Task: estimate the GGA-PBEsol result for a S dopant on a C site (SC) in HfC in #139 (+1% biaxial strain in the (001) plane, 1/16 doping).
Answer: lattice constant a 3.289 Å, unit cell dimension c 4.637 Å, average of the 6 shortest interatomic distances from the doping site 2.448 Å and volume change per atom 1.092 %

Task: estimate the GGA-PBE result for a Cu dopant on a Zn site (CuZn) in MgZnO2 in #156 (1 of 9 replaced).
Answer: total magnetic moment per cell 1 Bohr magnetons and largest on-site spin moment 0.585 Bohr magnetons

Task: estimate the GGA-PBEsol result for LaBiScAlO6 in R3.
Answer: mixing enthalpy with respect to R3 Bi2ScAlO6 and R3 La2ScAlO6 8.660 meV per atom

Q: What does r²SCAN give for the (11-20) surface of wurtzite GaAs in P63mc (10.2 Å film)?
A: The avg. NN distance rNN is 2.431 Å, the extent of the slab's atomic coordinates along the surface normal is 8.387 Å and the shortest nearest-neighbor distance is 2.399 Å.

As measured, InSe (layered, R3m) has an electron affinity of 4.45 eV (few layers).
Q: What does r²SCAN+D3(BJ)-ATM+SOC give for an isolated sheet of β-InSe in #194 (2-layer slab)?
A: The conduction band minimum below the vacuum level is 4.4 eV.

Task: estimate the GGA-PBE result for a Fe dopant on a W site (FeW) (site 2 of 4) in W4Se5Te3 in #6 (1 of 8 replaced).
Answer: total magnetic moment per cell 2 Bohr magnetons and largest on-site spin moment 2.370 Bohr magnetons

Q: What does GGA-PBEsol give for Ti2HfCN2 in #164?
A: The electronic DOS in a window of about ±0.4 eV centered on the Fermi energy is 0.328 states/eV per atom.

Q: What does SCAN give for Hf3TiO8 in #121 (remark: doubtful: it includes the strain energy of another functional's geometry)?
A: The formation enthalpy is -3.8 eV/atom.

Task: estimate the MACE-MPA-0 (machine-learned potential) result for HfTa2C3 in #164.
Answer: average volume per atom 12 Å³ per atom

Task: estimate the PW91 result for Sr3MgNb2O9 in #164.
Answer: calculated bandgap 2.7 eV

Q: What does r²SCAN give for an O dopant on a N site (O_{N}) in V3GeN in #63 (1 of 6 replaced)?
A: The energy of substitution is -0.8 eV.

Task: estimate the PBE+D3(BJ) result for the (1 0 0) surface of Bi2O2S in #139 (thickness t = 5.7 Å).
Answer: calculated bandgap 0.0 eV

Task: estimate the SevenNet-l3i5 (machine-learned potential) result for AlIn3PAs3 in #38.
Answer: K0 56 GPa

As measured, Ba0.5Sr0.5TiO3 (alloy, Pm-3m) has an optical gap of 3.05 eV (film, spin-coated at 5500 rpm on Si(100), annealed 850 C, reflectance Tauc plot).
Task: estimate the r²SCAN result for a neutral O vacancy (VO) (5-fold site) in BaSrTi2O6 in #160 (periodic cell with 30 atoms).
Answer: calculated widest DOS gap near the Fermi level EF 2.312 eV and calculated energy separation between the highest filled and lowest empty states 0.000 eV

Q: What does rev-vdW-DF2 give for a sheet of SnPb3O4 in I4mm (2 layers)?
A: The energy of cleavage is 0.4 J/m^2.

Q: What does r²SCAN give for Sr2HfTiO6 in #99?
A: The me* is 0.70 m₀.

Q: What does HSE03 give for an isolated sheet of W2MoS4Se2?
A: The conduction band minimum below the vacuum level is 3.9 eV.

Task: estimate the GGA-PBE result for Ti3CN2 in C2/c.
Answer: electronic DOS in a window of about ±0.4 eV centered on the Fermi energy 0.334 states/eV per atom

In the lab, GaP (P63mc) shows a band gap of 2.19 eV (nanostructure, film, 10 K, photoluminescence excitation).
Task: estimate the HSE06@PBE result for the (10-10) surface of wurtzite GaP in #186 (thickness t = 10.1 Å).
Answer: calculated lowest direct bandgap 2.243 eV

Q: What does PET-OMat-S+D3(BJ) (machine-learned potential) give for a vanadium dopant on a Mo site in WMoSe4 in #187 (-1.2% biaxial strain in the (0001) plane, 1/4 doping)?
A: The energy of substitution is -0.1 eV.

Q: What does rev-vdW-DF2 give for the (0 0 1) surface of PtGe4 in #125 (thickness t = 9.7 Å)?
A: The electronic DOS in a window of about ±0.2 eV centered on the Fermi energy is 0.324 states/eV per atom.

Task: estimate the PBE+D3(BJ) result for an isolated sheet of In2SeS in #160 (4-layer slab) (remark: doubtful).
Answer: valence band maximum below the vacuum level 5.3 eV

Task: estimate the GGA-PBE result for the (110) surface of Ta2V3CN4 in I4/mmm (4.2 Å film).
Answer: electronic DOS in a window of about ±0.2 eV centered on the Fermi energy 0.725 states/eV per atom

Task: estimate the DFT-LDA result for a neutral Zr vacancy (VZr) in Ba2ZrTiO6 in #225 (periodic cell with 40 atoms) (remark: doubtful: the moment doesn't fit the electron count, so bands are partly filled on this k-mesh).
Answer: total magnetic moment per cell 3.333 Bohr magnetons and largest on-site spin moment 0.325 Bohr magnetons